Calculated properties

Measurements on AgLaSb2 (layered tetragonal Sb-square-net structure, P4/nmm) at ambient pressure find a Debye temperature of 260 K (single crystal, calorimetric, relaxation calorimetry). PET-OMAD-S (machine-learned potential) predicts that AgLaSb2 (#129) (under 8 GPa pressure) has an elastic constant C44 of 44.47 GPa, a Voigt-Reuss-Hill Poisson ratio ν_VRH of 0.306, a longitudinal sound velocity v_l (polycrystalline) of 4.163 km s⁻¹, an aggregate shear-wave velocity V_S of 2.202 km s⁻¹ and a θ_D from elastic constants of 257.6 K.
PBEsol gives CoCuGa2 (Fm-3m) an elastic constant C44 of 88.07 GPa, an intraband plasma frequency ω_p (isotropic average) of 6.321 eV, a direction-averaged resistivity scaling figure of merit (ρ_0λ) of 7.656 10⁻¹⁶ Ω m² and a Voigt-Reuss-Hill Poisson ratio ν_VRH of 0.385.
Experimentally, unstrained AlRu (Pm-3m) has a Poisson's ratio of 0.28 (polycrystal, experimental column of Table 8). RPBE gives AlRu (#221) (at the lattice parameters of NiAl) an elastic constant C44 of 171.5 GPa, a Voigt-Reuss-Hill Poisson ratio ν_VRH of 0.295, a longitudinal sound velocity v_l (polycrystalline) of 7.593 km s⁻¹, an aggregate shear-wave velocity V_S of 4.091 km s⁻¹ and a θ_D from elastic constants of 588.0 K.
PET-OMAD-S (machine-learned potential) gives NiRh3 (#187) an elastic constant C44 of 83.71 GPa, a Voigt-Reuss-Hill Poisson ratio ν_VRH of 0.316, a longitudinal sound velocity v_l (polycrystalline) of 5.975 km s⁻¹, an aggregate shear-wave velocity V_S of 3.098 km s⁻¹ and a θ_D from elastic constants of 441.2 K.
PET-OMAD-S (machine-learned potential) predicts that BNbV (#156) (remark: doubtful: the cell is unstable against strain in DFT) has an elastic constant C44 of 67.93 GPa, a Voigt-Reuss-Hill Poisson ratio ν_VRH of 0.310, a longitudinal sound velocity v_l (polycrystalline) of 6.435 km s⁻¹, an aggregate shear-wave velocity V_S of 3.376 km s⁻¹ and a θ_D from elastic constants of 480.1 K.
PBEsol gives Al2NP (#115) an elastic constant C44 of 84.18 GPa, a Voigt-Reuss-Hill Poisson ratio ν_VRH of 0.295, a Vickers hardness (empirical model) of 8.940 GPa, a longitudinal sound velocity v_l (polycrystalline) of 8.551 km s⁻¹, an aggregate shear-wave velocity V_S of 4.612 km s⁻¹ and a θ_D from elastic constants of 624.9 K.
In experiments on Bi (R-3m) at ambient pressure, the C44 is 11.3 GPa (single crystal, 293 K, ultrasonic), the longitudinal speed of sound is 2200 m/s (polycrystal), the transverse speed of sound is 1.1 km/s (polycrystal, 293 K) and the Debye temperature is 119 K (low-temperature value). In experiments on Bi (α-As type, R-3m) at ambient pressure, the Poisson's ratio is 0.33. PET-OMAD-S (machine-learned potential) predicts that rhombohedral Bi (#166) (under 1 GPa pressure) has an elastic constant C44 of 19.32 GPa, a Voigt-Reuss-Hill Poisson ratio ν_VRH of 0.328, a longitudinal sound velocity v_l (polycrystalline) of 2.389 km s⁻¹, an aggregate shear-wave velocity V_S of 1.208 km s⁻¹ and a θ_D from elastic constants of 125.2 K.
PET-OMat-S (machine-learned potential) gives AlRuTi2 (#225) an elastic constant C44 of 58.13 GPa, a Voigt-Reuss-Hill Poisson ratio ν_VRH of 0.404, a longitudinal sound velocity v_l (polycrystalline) of 5.530 km s⁻¹, an aggregate shear-wave velocity V_S of 2.216 km s⁻¹ and a θ_D from elastic constants of 300.4 K.
r2SCAN predicts that AlRu2W (#225) has an elastic constant C44 of 127.6 GPa, an intraband plasma frequency ω_p (isotropic average) of 4.023 eV, a direction-averaged resistivity scaling figure of merit (ρ_0λ) of 9.053 10⁻¹⁶ Ω m² and a Voigt-Reuss-Hill Poisson ratio ν_VRH of 0.405.
PET-OMAD-S (machine-learned potential) predicts that Al3NP2 (#156) has an elastic constant C44 of 40.33 GPa, a Voigt-Reuss-Hill Poisson ratio ν_VRH of 0.307, a Vickers hardness (empirical model) of 6.598 GPa, a longitudinal sound velocity v_l (polycrystalline) of 7.801 km s⁻¹, an aggregate shear-wave velocity V_S of 4.115 km s⁻¹ and a θ_D from elastic constants of 534.5 K.
PBEsol gives L12 LaPd3 (#221) an elastic constant C44 of 58.57 GPa, a Voigt-Reuss-Hill Poisson ratio ν_VRH of 0.324, a longitudinal sound velocity v_l (polycrystalline) of 4.347 km s⁻¹, an aggregate shear-wave velocity V_S of 2.219 km s⁻¹ and a θ_D from elastic constants of 283.1 K.
EAM (force field) predicts that TiW4 (#166) has an elastic constant C44 of 117.4 GPa, a Voigt-Reuss-Hill Poisson ratio ν_VRH of 0.275, a longitudinal sound velocity v_l (polycrystalline) of 5.050 km s⁻¹, an aggregate shear-wave velocity V_S of 2.812 km s⁻¹ and a θ_D from elastic constants of 368.1 K.
Measurements on AsIn (F-43m) find a Poisson's ratio of 0.3, a microindentation hardness of 380 kgf/mm², a longitudinal speed of sound of 4.2 km/s, a transverse speed of sound of 2.35 km/s and a Debye temperature of 249 K (bulk value). PET-OMAD-S (machine-learned potential) predicts that WZ AsIn has an elastic constant C44 of 21.58 GPa, a Voigt-Reuss-Hill Poisson ratio ν_VRH of 0.298, a Vickers hardness (empirical model) of 3.675 GPa, a longitudinal sound velocity v_l (polycrystalline) of 3.898 km s⁻¹, an aggregate shear-wave velocity V_S of 2.090 km s⁻¹ and a θ_D from elastic constants of 228.1 K.
In experiments on AsCu3S4 (phase not stated), the longitudinal speed of sound is 5.5 km/s (298 K, ultrasound) and the transverse speed of sound is 3.3 km/s (298 K, ultrasound). PET-MAD-S 1.6 (machine-learned potential) gives luzonite AsCu3S4 an elastic constant C44 of 46.63 GPa, a Voigt-Reuss-Hill Poisson ratio ν_VRH of 0.320, a longitudinal sound velocity v_l (polycrystalline) of 5.227 km s⁻¹, an aggregate shear-wave velocity V_S of 2.689 km s⁻¹ and a θ_D from elastic constants of 341.1 K.
When TiN (Fm-3m) is measured, the C44 is 163 GPa (cubic), the Poisson's ratio is 0.25, the longitudinal speed of sound is 9.4 km/s (Brillouin scattering), the transverse speed of sound is 5.72 km/s (Brillouin scattering) and the Debye temperature is 636 K (B1, calorimetric, computed per mole of metal atoms, not per mole of all atoms, low-temperature specific heat). r2SCAN gives rock-salt TiN (Fm-3m) an elastic constant C44 of 178.3 GPa, a Voigt-Reuss-Hill Poisson ratio ν_VRH of 0.224, a longitudinal sound velocity v_l (polycrystalline) of 10.22 km s⁻¹, an aggregate shear-wave velocity V_S of 6.094 km s⁻¹ and a θ_D from elastic constants of 947.3 K.
MACE-MPA-0+D3(BJ) (machine-learned potential) predicts that BGaP2 (#156) has an elastic constant C44 of 48.36 GPa, a Voigt-Reuss-Hill Poisson ratio ν_VRH of 0.305, a Vickers hardness (empirical model) of 7.281 GPa, a longitudinal sound velocity v_l (polycrystalline) of 6.632 km s⁻¹, an aggregate shear-wave velocity V_S of 3.515 km s⁻¹ and a θ_D from elastic constants of 472.6 K.
As measured, CW (P-6m2) has a C44 of 328 GPa (single crystal), a Poisson's ratio of 0.22 (298 K), a longitudinal speed of sound of 7.18 km/s (ceramic, 98.5% dense, sound velocity measurement), a transverse speed of sound of 4.4 km/s (ceramic, 98.5% dense, sound velocity measurement) and a Debye temperature of 621 K (calorimetric, per gram-atom of alloy, low-temperature heat capacity). PET-OMAD-S (machine-learned potential) predicts that delta-CW has an elastic constant C44 of 271.4 GPa, a Voigt-Reuss-Hill Poisson ratio ν_VRH of 0.218, a longitudinal sound velocity v_l (polycrystalline) of 6.717 km s⁻¹, an aggregate shear-wave velocity V_S of 4.036 km s⁻¹ and a θ_D from elastic constants of 610.5 K.
PET-OMAD-S (machine-learned potential) gives Cu3Ni (P-6m2) an elastic constant C44 of 49.34 GPa, a Voigt-Reuss-Hill Poisson ratio ν_VRH of 0.336, a longitudinal sound velocity v_l (polycrystalline) of 5.159 km s⁻¹, an aggregate shear-wave velocity V_S of 2.563 km s⁻¹ and a θ_D from elastic constants of 384.7 K.
SevenNet-l3i5 (machine-learned potential) gives NaN3 (R-3m) an elastic constant C44 of 3.93 GPa, a Voigt-Reuss-Hill Poisson ratio ν_VRH of 0.360, a longitudinal sound velocity v_l (polycrystalline) of 4.549 km s⁻¹, an aggregate shear-wave velocity V_S of 2.127 km s⁻¹ and a θ_D from elastic constants of 287.9 K.
As measured, YZn (Pm-3m) has a C44 of 47.3 GPa (single crystal, single-crystal measurement) and a Debye temperature of 306.8 K (single crystal, from elastic constants, single-crystal elastic constants). PBE predicts that CsCl-type YZn has an elastic constant C44 of 43.55 GPa, a Voigt-Reuss-Hill Poisson ratio ν_VRH of 0.268, a longitudinal sound velocity v_l (polycrystalline) of 4.345 km s⁻¹, an aggregate shear-wave velocity V_S of 2.446 km s⁻¹ and a θ_D from elastic constants of 285.2 K.
Measurements on GaP (F-43m) find a C44 of 70.33 GPa (single crystal, 300 K), a Poisson's ratio of 0.31 (single crystal), a Knoop hardness of 9 GPa, a longitudinal speed of sound of 6.32 km/s (298 K), a transverse speed of sound of 3.75 km/s and a Debye temperature of 445 K (cubic, 300 K). PBEsol gives GaP an elastic constant C44 of 66.67 GPa, a Voigt-Reuss-Hill Poisson ratio ν_VRH of 0.242, a Vickers hardness (empirical model) of 7.958 GPa, a longitudinal sound velocity v_l (polycrystalline) of 6.104 km s⁻¹, an aggregate shear-wave velocity V_S of 3.561 km s⁻¹ and a θ_D from elastic constants of 432.4 K.
PET-OMAD-S (machine-learned potential) predicts that Ir3Ni (#187) has an elastic constant C44 of 106.5 GPa, a Voigt-Reuss-Hill Poisson ratio ν_VRH of 0.299, a longitudinal sound velocity v_l (polycrystalline) of 5.187 km s⁻¹, an aggregate shear-wave velocity V_S of 2.775 km s⁻¹ and a θ_D from elastic constants of 389.7 K.
SevenNet-l3i5 (machine-learned potential) gives CCaGa (#129) (remark: doubtful: the cell is unstable against strain in DFT) an elastic constant C44 of 24.66 GPa, a Voigt-Reuss-Hill Poisson ratio ν_VRH of 0.316, a longitudinal sound velocity v_l (polycrystalline) of 4.995 km s⁻¹, an aggregate shear-wave velocity V_S of 2.591 km s⁻¹ and a θ_D from elastic constants of 328.7 K.
PBEsol gives tetragonal PdO (P42/mmc) an elastic constant C44 of 27.41 GPa, a Voigt-Reuss-Hill Poisson ratio ν_VRH of 0.409, a longitudinal sound velocity v_l (polycrystalline) of 5.290 km s⁻¹, an aggregate shear-wave velocity V_S of 2.077 km s⁻¹ and a θ_D from elastic constants of 303.7 K.
PET-OMAD-S (machine-learned potential) gives Ga2PN (P3m1) an elastic constant C44 of 48.15 GPa, a Voigt-Reuss-Hill Poisson ratio ν_VRH of 0.281, a Vickers hardness (empirical model) of 8.422 GPa, a longitudinal sound velocity v_l (polycrystalline) of 6.082 km s⁻¹, an aggregate shear-wave velocity V_S of 3.359 km s⁻¹ and a θ_D from elastic constants of 447.0 K.
PET-OMAD-S (machine-learned potential) gives ordered Cd0.5Hg0.5S0.5Se0.5 (#156) an elastic constant C44 of 12.41 GPa, a Voigt-Reuss-Hill Poisson ratio ν_VRH of 0.378, a longitudinal sound velocity v_l (polycrystalline) of 3.332 km s⁻¹, an aggregate shear-wave velocity V_S of 1.476 km s⁻¹ and a θ_D from elastic constants of 165.9 K.
PET-MAD-S 1.6 (machine-learned potential) gives CNbRuTa (#187) an elastic constant C44 of 39.77 GPa, a Voigt-Reuss-Hill Poisson ratio ν_VRH of 0.352, a longitudinal sound velocity v_l (polycrystalline) of 5.473 km s⁻¹, an aggregate shear-wave velocity V_S of 2.614 km s⁻¹ and a θ_D from elastic constants of 364.7 K.
PET-OMAD-S (machine-learned potential) predicts that HgSeTe2Zn2 (#119) has an elastic constant C44 of 28.80 GPa, a Voigt-Reuss-Hill Poisson ratio ν_VRH of 0.323, a longitudinal sound velocity v_l (polycrystalline) of 3.415 km s⁻¹, an aggregate shear-wave velocity V_S of 1.746 km s⁻¹ and a θ_D from elastic constants of 191.6 K.